Simulation summary

| Formula | Symmetry | Method | Remark | Result | measured |
|---|---|---|---|---|---|
| NiMnVO4 | Imma | r2SCAN+U | - | calculated least direct gap 1.50 eV | - |
| BiCuSCl2 | Cmcm, No. 63 | HSE06+D3 | - | calculated least direct gap 1.74 eV; density 5.97 g/cm³; energy above competing phases 5 meV/atom | band gap = 1.44 eV (polycrystal, optical transmission) |
| Cs3Ag2AuSb2 | C2/m, No. 12 | HSE06 | - | calculated least direct gap 1.89 eV | - |
| TbMnO3 | Pnma | r²SCAN | 4f levels left out | calculated least direct gap 1.15 eV | smallest direct gap = 1.7 eV (single crystal, 295 K, ellipsometry) |